{"formula": "Cu", "sg": "Fm-3m", "xc": "DFT-PBEsol", "near-Fermi-level density of states (DOS, window half-width ≈ 0.2 eV) [states/eV per atom]": 0.299, "Fermi-surface average of vF [10⁵ m/s]": 10.85, "isotropic shear modulus μ (Hill approximation) [GPa]": 60.03, "polycrystalline Young's modulus (Hill) [GPa]": 160.9, "second-order elastic constant C11 [GPa]": 209.0, "second-order elastic constant C12 [GPa]": 147.6, "measured": "shear modulus = 46 GPa (298 K, annealed), Young's modulus = 120 GPa (hard drawn), C11 = 171 GPa (single crystal, 298 K), C12 = 122 GPa"}
{"formula": "α-WB", "sg": "I41/amd", "case": "+1.6% biaxial strain in the (001) plane", "xc": "DFT (LDA)", "near-Fermi-level density of states (DOS, window half-width ≈ 0.2 eV) [states/eV per atom]": 0.311}
{"formula": "CIn₆S", "sg": "P6̄m2", "xc": "DFT-PBE", "near-Fermi-level density of states (DOS, window half-width ≈ 0.2 eV) [states/eV per atom]": 0.570}
{"formula": "B2 ZrRu", "sg": "Pm-3m", "case": "at 4 GPa", "xc": "DFT-PBEsol", "near-Fermi-level density of states (DOS, window half-width ≈ 0.2 eV) [states/eV per atom]": 0.296, "temperature of fusion (T_fus) [K]": 2495, "measured": "ZrRu (Pm-3m) at ambient pressure: melting point = 2130 °C, or 2403 K"}